Computed values

In1 Mo3 [#223]; r²SCAN; E_form: 0.14 eV atom⁻¹
Ba2 Cu1 Sb1 [#225]; r²SCAN+rVV10; E_form: -0.67 eV atom⁻¹
Cu2ScAlO4 [P312]; r²SCAN; density ρ: 4.85 g/cm3; signed distance to the hull of all other phases (positive above): 49 meV/atom; atomisation energy per atom: 5.74 eV atom⁻¹
Ga4Ge3 [P63/m]; r²SCAN; atomic volume: 27.3 Å^3/atom
orthorhombic CaMnO3; r²SCAN; largest altermagnetic band splitting: 0.14 eV; mean altermagnetic spin-splitting energy ⟨ΔE⟩: 0.026 eV; stabilization energy of the best altermagnetic state over the best non-altermagnetic state: 1.2 meV per magnetic atom
MnPd2Pt2 [C2/m], double counting: fixed, bands: r2scan, kelvin: 600; r²SCAN+DMFT at 600 K with a fixed double counting, paramagnetic; charge gap of the paramagnetic DMFT solution: 0.0 eV; max. long-lived local moment mz (DMFT, PM phase): 4.01 μ_B; maximum DMFT instantaneous local moment √⟨m_z²⟩: 4.11 μ_B
Fe1 Mn1 O6 Sb1 [#14]; r²SCAN+U; K0: 202 GPa
Al2 Mg1 O6 Si1 [#63]; r²SCAN; total magnetic moment per atom: 0.00 Bohr magnetons per atom
Au4 La3 [#148]; r²SCAN; E_form: -0.90 eV atom⁻¹
Zr3Mo2Co2Si2 [Amm2]; r²SCAN; largest atomic magnetic moment: 1.75 μ_B; saturation magnetisation μ_0M_s: 0.00 T; magnitude of the spin polarization at the Fermi level: 0.00 %; energy gain of the FM state over the most stable alternative spin configuration: -11 meV per magnetic atom
Nb2 O5 Sr1 [#47]; r²SCAN; total magnetic moment per atom: 0.00 Bohr magnetons per atom
NbMnAuSnSi [P21/m]; r²SCAN; atomic volume: 17.9 Å^3/atom
O35 Zn36 [#156], without spin polarization; r²SCAN; E_form: -1.60 eV atom⁻¹
Be3 Bi2 P4 [#18]; r²SCAN+rVV10; E_form: -0.20 eV atom⁻¹
Fe5 La4 Ru1 [#12]; r²SCAN; largest atomic magnetic moment: 2.74 μ_B; saturation magnetisation μ_0M_s: 0.00 T; magnitude of the spin polarization at the Fermi level: 0.00 %; energy gain of the FM state over the most stable alternative spin configuration: -61 meV per magnetic atom
Ba1 N18 Ti18 [#123]; r²SCAN; total magnetic moment per atom: 0.00 Bohr magnetons per atom
Ba3 In1 N3 [#129]; r²SCAN; atomic volume: 26.1 Å^3/atom
CsBaBi [Pnma], (100) surface; r²SCAN+rVV10; VBM depth below vacuum: 2.25 eV
Al1 Cu3 Ga4 N4 V12 [#146]; r²SCAN; atomic volume: 11.5 Å^3/atom
As4 Ba1 Co2 Nb2 [#74]; r²SCAN+rVV10; atomic volume: 20.5 Å^3/atom
TiIrO4 [Cmmm]; r²SCAN; atomic volume: 10.6 Å^3/atom
Al1 F3 [#62]; r²SCAN; atomic volume: 9.9 Å^3/atom; vs experiment: Al1 F3 (R-3c): volume = 10.90 Å³/atom (diffraction)
Mg1 O1 Sn1 [#51]; r²SCAN+rVV10; atomic volume: 15.3 Å^3/atom
O8 Ru3 [#14]; r²SCAN+U; G: 94 GPa; Young's modulus E: 228 GPa
black dioptase (CuSiO3) [R-3]; r²SCAN+DMFT at 600 K, paramagnetic; maximum DMFT instantaneous local moment √⟨m_z²⟩: 0.93 μ_B; max. long-lived local moment mz (DMFT, PM phase): 0.85 μ_B
Al1 N4 Y3 [#139]; r²SCAN; total magnetic moment per atom: 0.00 Bohr magnetons per atom
Th2NiC2 [I4/mmm]; isotropic Eliashberg theory in r²SCAN; Tc (iso. Eliashberg, r2SCAN): 0.0 K
Co3 Cu1 Ga2 Ti2 [#224]; r²SCAN; largest atomic magnetic moment: 1.28 μ_B; saturation magnetisation μ_0M_s: 0.00 T; magnitude of the spin polarization at the Fermi level: 0.00 %; energy gain of the FM state over the most stable alternative spin configuration: -12 meV per magnetic atom
(0001)-oriented C4 Sb1 Zr5 surface [#166]; r²SCAN; specific surface energy: 1.23 J m-2
Mg1 O4 Ti3 [#221]; r²SCAN+U, by a search for non-collinear orders; total magnetic moment allowing for noncollinear order: 0.00 μB per formula unit
Fe23 O33 [#12]; r²SCAN+U; density ρ: 4.50 g/cm3; signed distance to the hull of all other phases (positive above): 45 meV/atom
Ag2BiIO6 [R3]; r²SCAN+rVV10; density ρ: 7.86 g/cm3; signed distance to the hull of all other phases (positive above): 52 meV/atom; atomisation energy per atom: 3.29 eV atom⁻¹